First-principles data

Calculations on tetragonal AlPt2MgCa (I-4m2, #119) with r2SCAN+SOC yield a cell volume per atom of 19 Å3/atom.
Calculations on trigonal Sn3S3Se2Te (P3m1, #156) with vdW-DF3-opt2 yield a cell volume per atom of 25 Å3/atom.
Calculations on LaNi2In (R-3m) with r2SCAN yield a cell volume per atom of 20 Å3/atom.
With r2SCAN, we obtain for Heusler Co2MnSi ((001) plane strained biaxially by -0.5%) a cell volume per atom of 11 Å3/atom. In the lab, unstrained Co2MnSi (Fm-3m) shows a volume of 11.09 Å³/atom (diffraction).
With PBEsol, we obtain for rhombohedral Ga7P3As4 (R3m, #160) a cell volume per atom of 22 Å3/atom.
With AM05, we obtain for CsNa2CuO2 (I4/mmm) a cell volume per atom of 18 Å3/atom.
Calculations on rhombohedral AgIO3 (R3m, #160) with PBEsol yield a cell volume per atom of 17 Å3/atom. When AgIO3 (Pca21) is measured, the volume is 15.94 Å³/atom (diffraction).
Calculations on monoclinic TlLiMg2Se4 (Cm, #8) with PBEsol yield a cell volume per atom of 26 Å3/atom.
With GFN1-xTB (tight binding), we obtain for tetragonal Ga4InAs5 (I-4m2, #119) a cell volume per atom of 24 Å3/atom.
Calculations on GaTeCl (P21/m) with HSE06+D3 yield a cell volume per atom of 32 Å3/atom. In the lab, GaTeCl (Pnnm) shows a volume of 28.80 Å³/atom (diffraction).
Calculations on orthorhombic SnNi2Zr2 (Cmmm, #65) with HSE06 yield a cell volume per atom of 17 Å3/atom. Measurements on SnNi2Zr2 (P4/mbm) find a volume of 17.05 Å³/atom (diffraction).
Calculations on tetragonal PbGe5 (P-4m2, #115) with PET-OMAD-S (machine-learned potential) yield a cell volume per atom of 26 Å3/atom.
Calculations on Ca3MgAg5La3 (Imm2) with r2SCAN yield a cell volume per atom of 27 Å3/atom.
Calculations on Ca (Im-3m) with PBEsol yield a cell volume per atom of 40 Å3/atom. When Ca (Fm-3m) is measured, the volume is 43.93 Å³/atom (298 K, diffraction).
Calculations on tetragonal AlGa2In2Sb5 (I-4m2, #119) with SCAN+rVV10 yield a cell volume per atom of 31 Å3/atom.
Calculations on monoclinic Hg2Ag4CaSr5 (C2/m, #12) with PBEsol yield a cell volume per atom of 28 Å3/atom.
With r2SCAN, we obtain for trigonal Ni9Pt2Mn (P-3m1, #164) a cell volume per atom of 12 Å3/atom.
With TM, we obtain for D022 Ni3V ((001) plane strained biaxially by -1.5%) a cell volume per atom of 11 Å3/atom. As measured, unstrained Ni3V (I4/mmm) has a volume of 11.31 Å³/atom (diffraction).
With PBEsol, we obtain for CaNiAsN (P4/nmm) a cell volume per atom of 15 Å3/atom.
With AM05, we obtain for orthorhombic AlYGe (Cmcm, #63) a cell volume per atom of 22 Å3/atom. As measured, it has a volume of 20.31 Å³/atom (diffraction).
Calculations on orthorhombic Ga3InAs4 (Pmm2, #25) ((010) plane strained biaxially by -0.5%) with r2SCAN+D4 yield a cell volume per atom of 24 Å3/atom.
With PBEsol, we obtain for rutile-type WO2 ((100) plane strained biaxially by -0.5%) a cell volume per atom of 11 Å3/atom. Experimentally, unstrained WO2 (P21/c) has a volume of 11.09 Å³/atom (diffraction).
With PBEsol, we obtain for Pb5S3Se2 (R-3m) a cell volume per atom of 27 Å3/atom.
Calculations on orthorhombic In4N3Sb (Pmm2, #25) with HSE12s yield a cell volume per atom of 19 Å3/atom.
With PBEsol, we obtain for YH2S2Cl (P21/m) a cell volume per atom of 18 Å3/atom.
With PBEsol, we obtain for orthorhombic Li2GeSe3 (Imm2, #44) a cell volume per atom of 23 Å3/atom.
Calculations on tetragonal CoNb2Ta2 (I4/mmm, #139) with r2SCAN+rVV10 yield a cell volume per atom of 16 Å3/atom.
Calculations on monoclinic SnTi2Ca2SiO10 (C2, #5) with HSE06 yield a cell volume per atom of 12 Å3/atom.
With r2SCAN, we obtain for rhombohedral CdBaO2 (R-3m, #166) a cell volume per atom of 17 Å3/atom. As measured, CdBaO2 (Pnma) has a volume of 16.86 Å³/atom (diffraction).
With PBEsol, we obtain for MgAgP (P4/nmm) a cell volume per atom of 17 Å3/atom.
With r2SCAN+D3(BJ)-ATM, we obtain for HgZnS2 (I-42d) a cell volume per atom of 22 Å3/atom.
With PBEsol, we obtain for 4H hexagonal Ag ((0001) plane strained biaxially by +1%) a cell volume per atom of 17 Å3/atom. Experiment gives unstrained Ag (P63/mmc) a volume of 18.04 Å³/atom (diffraction).